r2SCAN meta-GGA run on diamond cubic Si (Fd-3m) finished: unit cell dimension a = 5.440 Å, mass density = 2.318 g cm⁻³, mean NN distance = 2.356 Å, closest contact distance among atoms other than hydrogen = 2.356 Å; vs measured: a = 5.431 Å (crystalline), density = 2.33 g/cm³ (bulk)
optB88-vdW run on tetragonal Be2SeS (P-4m2, #115) finished: calculated electronic band gap = 2.54 eV
DFT (PBEsol) run on orthorhombic InGaP2(100) slab (Pmn21, #31), 4.0 Å film finished: ionisation energy = 5.70 eV
DFT-LDA run on tetragonal tin monoxide, two-dimensional structure, 4 layers finished: ionisation energy = 4.25 eV; vs measured: SnO (P4/nmm): ionisation energy = 4.65 eV (film, p-type, measured in air, photoelectron spectroscopy in air)
r2SCAN0 run on rhombohedral Co4Si3Ge (R3, #146) finished: calculated electronic band gap = 0.00 eV
r2SCAN+rVV10 run on galena (lead sulfide) (Fm-3m, #225) finished: cell volume per atom = 26.2 Å³/atom; vs measured: volume = 25.98 Å³/atom (200 K, diffraction)
DFT-LDA run on monoclinic CoGe (C2/m), (100) surface, 11.4 Å film finished: electron work function = 4.33 eV
r2SCAN meta-GGA run on trigonal PtNi2CuAl6 (P3m1, #156), substitutional tin impurity at the aluminum site (SnAl) (next to 6 Ni), 1 in 18 finished: substitution energy = 1.20 eV
PET-OMAD-S (machine-learned potential) run on monoclinic Ti2W3 (C2/m, #12) finished: lowest optical phonon frequency at Γ (imaginary shown as negative) = 106.1 1/cm
r2SCAN+D3(BJ)-ATM run on monoclinic HfGeSi4N8 (Pm, #6) finished: average ε_∞ = 4.624
DFT (PBE) run on cubic Ta5AuS (F-43m, #216) finished: density of states within about 0.4 eV of the Fermi energy = 0.578 states/eV per atom
DFT (PBE) run on wurtzite gallium phosphide(11-20) slab, 5.8 Å film finished: calculated electronic band gap = 1.15 eV; vs measured: GaP (P63mc): band gap = 2.19 eV (nanostructure, film, 10 K, photoluminescence excitation)
DFT (PBE) run on hexagonal WMo2C3(11-20) slab (P-6m2, #187), 7.2 Å film (remark: doubtful) finished: density of states within about 0.2 eV of the Fermi energy = 0.384 states/eV per atom
DFT (PBE) run on tetragonal Hg5In2Te8 (I-4m2, #119), substitutional gallium impurity at the mercury site (GaHg) (site 1 of 2), 1 in 10 finished: calculated largest gap near E_F = 0.200 eV, calculated HOMO-LUMO energy gap ΔE_HL = 0.000 eV; vs measured: undoped Hg5In2Te8 (sphalerite superlattice): band gap = 0.7 eV (298 K)
r2SCAN meta-GGA run on cubic strontium chloride finished: unit cell dimension a = 6.994 Å, mass density = 3.077 g cm⁻³, mean NN distance = 3.029 Å, minimum distance between any two atoms = 3.029 Å; vs measured: a = 6.98 Å (C1 (fluorite or antifluorite type)), density = 3.052 g/cm³ (fluorite, 300 K, X-ray)
PBEsol+D3(BJ) run on berndtite (tin disulfide) (P-3m1, #164) finished: cell volume per atom = 21.2 Å³/atom